Simulation summary

Within PBE+D3(BJ), Sn$_{3}$S$_{5}$Se in No. 156 (-1% uniaxial strain along [11-20]) is found to have a volume per atom of 22.9 A^3/atom.

HfZrO4 in P-4m2 (-1% biaxial strain in the (001) plane) was studied in HSE06@PBE, where its calculated min. direct gap equals 6.478 eV.

CaSO4 in Pmn21 was studied in SevenNet-0 (machine-learned potential), where its heat of formation equals -2.22 eV per atom. Experimentally, CaSO4 (Cmcm) has a formation enthalpy of -1432.7 kJ/mol (298 K).

BaTb2Co2O7 in C2/m was studied in PBE+U, where its heat of formation equals -2.71 eV per atom.

ordered Sn$_{0.5}$Si$_{0.5}$O$_{2}$ in No. 65 was studied in PBEsol+U, where its calculated E$_{g}$ equals 1.60 eV.

Within r2SCAN meta-GGA, YMnSi in No. 129 is found to have a DOS within ~0.2 eV of E$_{F}$ of 0.482 states/eV per atom, a spin polarization near E$_{F}$ of -61.25 % and a max. atomic spin moment m$_{s}$ of 2.427 μ_B.

Within r2SCAN meta-GGA, Al$_{4}$P$_{2}$AsSb in No. 25 is found to have a direction-averaged hole mass m$_{h}$ (harmonic mean) of 0.367 m_0.

CdZnSn$_{2}$Sb$_{4}$ in No. 39 was studied in MACE-MPA-0 (machine-learned potential), where its heat of formation equals -0.03 eV per atom.

In$_{3}$Cu$_{5}$O$_{4}$ in No. 8 (at 6 GPa) was studied in r2SCAN meta-GGA, where its a-axis length equals 5.776 angstrom, its b lattice parameter equals 6.009 angstrom, its c-axis length equals 10.21 angstrom, its density ρ equals 6.806 g cm⁻³, its avg. NN distance r$_{NN}$ equals 1.900 angstrom and its shortest Cu–neighbor distance in the first coordination shell equals 1.780 angstrom.

Within r2SCAN meta-GGA, InN (+0.75% uniaxial strain along [1-100]) is found to have an a-axis length of 3.569 angstrom, a c-axis length of 5.717 angstrom, a density ρ of 6.821 g cm⁻³, an avg. NN distance r$_{NN}$ of 2.165 angstrom, a shortest N–neighbor distance in the first coordination shell of 2.165 angstrom and a distance from nitrogen to the furthest atom in its first coordination sphere of 2.175 angstrom. Experiment gives unstrained InN (P63mc) a density of 6.8 g/cm³ (298 K). Experiment gives unstrained InN (hexagonal, P63mc) a = 3.54, c = 5.704 Å.

Within GGA-PBEsol, ordered InP$_{0.5}$Sb$_{0.5}$ in No. 160 (at 2 GPa) is found to have an a-axis length of 4.313 angstrom, a c-axis length of 21.28 angstrom, a density ρ of 5.554 g cm⁻³, an avg. NN distance r$_{NN}$ of 2.585 angstrom, a shortest In–neighbor distance in the first coordination shell of 2.515 angstrom and a distance from indium to the furthest atom in its first coordination sphere of 2.774 angstrom.

SiGe in P3m1 (+1% biaxial strain in the (0001) plane) was studied in GFN1-xTB (tight binding), where its strain-induced change in total energy equals 2.274 meV per atom and its half-trace of the in-plane stress tensor (compression negative) equals 1.565 GPa.

CuZnO2 in P3m1 was studied in PBE+D3(BJ), where its calculated E$_{g}$ equals 0.00 eV.

ZrSi$_{3}$O$_{8}$ in No. 12 was studied in PBE0, where its calculated E$_{g}$ equals 5.65 eV.

CuGaW2O8 in P2 (+2.25% shear strain between [001] and [010]) was studied in HSE06 hybrid DFT, where its calculated min. direct gap equals 1.365 eV.

Within GGA-PBE, Co in No. 225 is found to have a Debye temperature Θ$_{D}$ from the average sound velocity of 499.4 K. When it is measured, the Debye temperature is 410 K (cubic).

Within GGA-PBE, KCr$_{3}$O$_{8}$ in No. 12 (no spin) is found to have a volume per atom of 15.7 A^3/atom. Measurements on KCr3O8 (C2/m) find a volume of 14.85 Å³/atom (diffraction).

Within PET-MAD-S 1.6 (machine-learned potential), Ta3As5 in Pmmm (at 8 GPa) is found to have a volume per atom of 16.2 A^3/atom.

Within GGA-PBEsol, 18R-ZnS in R3m is found to have a volume per atom of 19.2 A^3/atom. In the lab, ZnS (10-layer polytype, P63mc) shows a volume of 19.76 Å³/atom (diffraction).

Pb$_{3}$Zr$_{2}$TiO$_{9}$ in No. 38 was studied in GGA-PBE, where its lowest zone-center optical phonon frequency (negative if imaginary) equals -108.8 1/cm.

Within PBE+D2, ZnSnO$_{2}$ in No. 99 is found to have a calculated min. direct gap of 1.910 eV.

PtMoSe$_{4}$ in No. 10 was studied in GFN1-xTB (tight binding) (remark: doubtful: it relaxed to a cell whose proportions differ from the given one's by over 8%), where its volume per atom equals 20.2 A^3/atom.

Within r2SCAN meta-GGA, Ba$_{2}$FeIn$_{2}$O$_{6}$ in No. 12 is found to have a max. atomic spin moment m$_{s}$ of 3.500 μ_B.

Fe$_{2}$MnPtNi$_{4}$ in No. 25 was studied in optB88-vdW (remark: not the ground state), where its total magnetic moment per atom equals 1.42 μ_B/atom.